DFT results

- Ti₃TaSi₄ (space group #47), -0.8% (001) biaxial strain: DFT-PBE atomic volume 14.9 Å^3/atom
- TiNa₂O₃ (space group #15), +0.5% uniaxial strain parallel to [001]: DFT-r2SCAN theoretical lowest direct band-gap energy E_dir 3.854 eV
- Ga₅P₂As₃ (space group #44), -1% uniaxial strain parallel to [010]: PET-OMAD-S (machine-learned potential) atomic volume 21.5 Å^3/atom
- ScLa₃Br₃ (space group #221): DFT-PBE DOS within ~0.2 eV of EF 1.348 states/eV per atom
- Pt₂SnSe₆ (space group #164), +3% (0001) biaxial strain: r²SCAN+D3(BJ) atomic volume 22.9 Å^3/atom
- TiHf₂Se₄Te₂ (space group #156), +2.4% biaxial strain in (0001), no Poisson relaxation: PBE+D3(BJ) (remark: doubtful) DOS within ~0.2 eV of EF 0.213 states/eV per atom
- Sb₂S₂Te (space group #109): DFT-PBEsol ⟨dNN⟩ 2.582 Å, lattice parameter along the a axis 6.667 Å, c 13.16 Å, average of the 4 shortest interatomic distances from the Sb site 2.745 Å
- Ba3ZrNb2O9 (space group P-3m1): DFT-PBEsol D_calc 6.653 g/cm³, ⟨dNN⟩ 2.208 Å, lattice parameter along the a axis 5.810 Å, c 7.112 Å, average of the 6 shortest interatomic distances from the Nb site 2.031 Å
- MoWSe₂Te₂ (space group #156): DFT-HSE06 theoretical lowest direct band-gap energy E_dir 0.943 eV
- Sb₃AlPAs₃ (space group #6): PET-OMAD-S (machine-learned potential) G_Hill 25.10 GPa, Young's modulus (Voigt–Reuss–Hill average) 64.27 GPa, νH 0.280, polycrystalline longitudinal elastic wave velocity vl 3.752 km s⁻¹, speed of sound (shear waves, polycrystal) 2.073 km s⁻¹, Debye temperature (elastic) 241.7 K
- Y2Al3N5 (space group I4/mmm): DFT-PBE atomic volume 11.6 Å^3/atom
- ZrCr3B2 (space group P6/mmm): PET-OMat-S (machine-learned potential) elastic stiffness coefficient c44 127.4 GPa
- zincblende indium arsenide (space group #216), +2.25% biaxial strain in (110), no Poisson relaxation: DFT-PBE strain energy 9.363 meV/atom, average in-plane normal stress (+ tensile, − compressive) 2.400 GPa
- hcp copper, +2% (0001) biaxial strain: GFN1-xTB (tight binding) strain energy 3.515 meV/atom, average in-plane normal stress (+ tensile, − compressive) 1.718 GPa
- LiCsO (space group #63): DFT-PBEsol me* 0.44 mₑ
- Al₄Cu₂NiRu (space group #47): DFT-PBE DOS within ~0.2 eV of EF 0.352 states/eV per atom
- PbSi2 (space group I-4m2): DFT-r2SCAN (remark: without LO-TO splitting) ω_max(Γ) 420 cm⁻¹
- AlGaPSb (space group #160): DFT-PBEsol theoretical lowest direct band-gap energy E_dir 0.246 eV
- tetragonal BiOCl (space group P4/nmm), -1% uniaxial strain along [001]: r²SCAN+D4 theoretical energy gap 3.01 eV [measured: unstrained BiOCl (P4/nmm): band gap = 3.46 eV (at an unstated temperature)]
- WCsN₂F (space group #123): DFT (LDA) DOS within ~0.2 eV of EF 0.393 states/eV per atom
- NaPb (space group P4/mmm): DFT-PBEsol D_calc 6.965 g/cm³, ⟨dNN⟩ 3.369 Å, lattice parameter along the a axis 3.369 Å, c 4.835 Å, average of the 12 shortest interatomic distances from the Pb site 3.386 Å
- rocksalt silicon carbide (space group #225): GFN1-xTB (tight binding) energy per atom referenced to the R3m structure 829.1 meV/atom
- MoIrO₅ (space group #38), -1.6% (001) biaxial strain: DFT-PBE DOS within ~0.2 eV of EF 0.289 states/eV per atom, strain energy 12.16 meV/atom, average in-plane normal stress (+ tensile, − compressive) -9.438 GPa
- InSbSe₃, nanosheet, in the BiSbSe₃ lattice: DFT-PBE (remark: doubtful) VBM depth below vacuum 5.23 eV
- vanadium(III) fluoride (space group #167): DFT-PBE atomic volume 13.5 Å^3/atom [measured: volume = 12.95 Å³/atom (diffraction)]
- cubic ZrO2 (space group Fm-3m): DFT-PBE theoretical lowest direct band-gap energy E_dir 3.778 eV [measured: ZrO2 (monoclinic, P21/c): smallest direct gap = 5.3 eV (electron energy loss spectroscopy)]
- CoFeB₂ (space group #11): DFT-PBE atomic volume 7.8 Å^3/atom
- Zn₃Zr (space group #221): WC lowest ω_opt(Γ) (< 0 if imaginary) 110.5 cm⁻¹
- AlGa₂As₃ (space group #44): DFT-PBEsol (remark: without LO-TO splitting) ω_max(Γ) 356 cm⁻¹
- alpha-tungsten disilicide, -2.25% uniaxial strain parallel to [100]: DFT-PBE (remark: doubtful: differences from other cells or methods may come from unequal k-meshes, smearings or other settings; without LO-TO splitting) ω_max(Γ) 431 cm⁻¹ [measured: WSi2 (I4/mmm): highest zone-centre phonon = 450 cm⁻¹ (film, Raman scattering)]
- Ga₂InP₃ (space group #36), +1% uniaxial strain parallel to [100]: PET-OMAD-S (machine-learned potential) atomic volume 21.9 Å^3/atom
- NbTiN₂ (space group #123): DFT-r2SCAN DOS within ~0.2 eV of EF 0.444 states/eV per atom, ⟨vF⟩ 8.129 10⁵ m/s